Calculated properties

When SrSc2S4 (I422) is calculated with HSE06, the volume is 26.4 Å³/atom. Experiment gives SrSc2S4 (Pnma) a volume of 21.44 Å³/atom (diffraction).

We ran B3LYP on Mg2SiO4 (I-42d) and found that its calculated smallest direct gap is 7.007 eV. When Mg2SiO4 (Pnma) is measured, the optical gap is 8.4 eV (optical absorption and reflectivity).

We ran PBEsol on TiNbCo5Pt (Pmm2) and found that its bulk modulus is 257 GPa.

When In3GaPAs3 (Cm) is calculated with r2SCAN, the shortest distance from P to its first shell of neighbours is 2.398 Å and the longest distance from P to its first shell of neighbours is 2.589 Å.

We ran r2SCAN-L on SnTe2 (P63mc) (-1% biaxial strain in the (0001) plane) and found that its density of states within about 0.2 eV of the Fermi level is 0.387 states/eV per atom.

We ran PET-MAD-S 1.6 (machine-learned potential) on CsLiZnS2 (I-4m2) and found that its shear modulus (Hill average) is 22.39 GPa, its Young's modulus (Hill average) is 54.29 GPa, its elastic constant C11 is 77.03 GPa, its elastic constant C12 is 6.41 GPa, its elastic constant C13 is 16.78 GPa and its elastic constant C33 is 51.34 GPa.

When Sc6MgZnO2 (Fm-3m) (-0.8% biaxial strain in the (110) plane) is calculated with r2SCAN+D3(BJ), the density of states within about 0.2 eV of the Fermi level is 0.464 states/eV per atom, the energy relative to the unstrained cell is 1.612 meV/atom and the mean in-plane stress, positive in tension is -1.943 GPa.

When Sc2W2BC2 (P1) (+1.6% biaxial strain in the (001) plane) is calculated with r2SCAN, the density of states within about 0.4 eV of the Fermi level is 0.412 states/eV per atom, the energy relative to the unstrained cell is 8.364 meV/atom and the mean in-plane stress, positive in tension is 6.101 GPa.

We ran PBEsol on Ti4PbSiN2 (P-6m2) and found that its elastic constant C33 is 272.0 GPa, its elastic constant C44 is 99.00 GPa, its Poisson's ratio (Hill average) is 0.284, its longitudinal speed of sound in a polycrystal is 6.182 km/s, its transverse speed of sound in a polycrystal is 3.396 km/s and its elastic Debye temperature is 474.2 K.

We ran rSCAN on GeSi5 (C222) (+3% biaxial strain in the (001) plane) and found that its energy relative to the unstrained cell is 19.42 meV/atom and its mean in-plane stress, positive in tension is 4.862 GPa.

When Ni2CuIn5 (Imm2) is calculated with rMS-RPBEl, the calculated band gap is 0.00 eV.

We ran r2SCAN on NaKIn2O2 (Cm) and found that its formation energy is -1.24 eV/atom.